compound; space group; system; method; remark; result; experiment
AuPbBi; P3m1; -; PET-OMat-S (machine-learned potential); -; mean atomic volume 30.6 Å^3/atom; -
Ta2Se5; Pmmn; -3% biaxial strain in the (001) plane; DD-r²SCANH; -; computed Eg (direct) 1.373 eV; -
Nb2Au; I4/mcm; -; revTPSS; -; "R(589 nm) 59.04 %; optical constant n at 589 nm 3.245; k (589 nm) 3.697; optical constant n at 193 nm 1.663; k (193 nm) 1.670"; -
CsLiFeS2; Cmme; spin-parallel state; WC; -; mean atomic volume 22.4 Å^3/atom; -
Ta5VPt2; P-4m2; AFM stacking of FM (100) layers; GGA-PBEsol; -; mean atomic volume 16.4 Å^3/atom; -
Hg5Se4Te; R3m; -; PET-MAD-S 1.6 (machine-learned potential); -; lowest zone-centre optic mode frequency (negative when imaginary) 16.00 cm^-1; -
SmAg2Ge2; I4/mmm; -; PBEsol+U+SOC; -; "near-Fermi-level density of states (DOS, window half-width ≈ 0.2 eV) 0.456 states/eV per atom; maximum atom-resolved spin moment 5.637 μB; largest magnitude of the atomic orbital moment μL 0.791 μB"; -
La6Sn3O2; I4/mmm; biaxially strained by +1.6% in the (001) plane; MACE-MPA-0 (machine-learned potential); -; mean atomic volume 29.9 Å^3/atom; -
Tl2PdF3Br; Amm2; -; AM05; -; mean atomic volume 22.9 Å^3/atom; -
RbTaP2O8; C2/m; -; SCAN; -; mean atomic volume 15.6 Å^3/atom; -
Mg2CdZnS4; Cm; Cm-ordered; GGA-PBEsol; doubtful: it relaxed to a cell whose proportions differ from the given one's by over 8%; mean atomic volume 22.1 Å^3/atom; -
tin ditelluride (SnTe2); Fd-3m; -; GGA-PBEsol; -; near-Fermi-level density of states (DOS, window half-width ≈ 0.4 eV) 0.678 states/eV per atom; -
Cs2InCl5; P4/mmm; ε_[100] = -0.5%, uniaxial; HSE06 hybrid DFT; -; electron effective mass m* 0.62 m0; -
UCo2Si2; P4/nmm; -; PET-OMat-S (machine-learned potential); -; "C44 68.97 GPa; Poisson's ratio (Hill) 0.333; longitudinal sound speed in the polycrystalline material 5.125 km/s; transverse acoustic velocity vT in polycrystalline form 2.563 km/s; θD^el 353.9 K"; -
Cu6SbSn; P-6m2; -; LAK; -; computed band gap 0.00 eV; -
nickel phosphorus trisulfide (NiPS3); C2/m; -; r²SCAN+rVV10; -; "ρ 3.343 g/cm³; ⟨dNN⟩ 2.112 Å; unit cell dimension a 5.799 Å; unit cell dimension b 10.05 Å; cell length c 6.625 Å; ∠(a, c) of the conventional cell 107.0 °"; a = 5.811, b = 10.089, c = 6.628 Å (monoclinic layered, on the paper's own axes)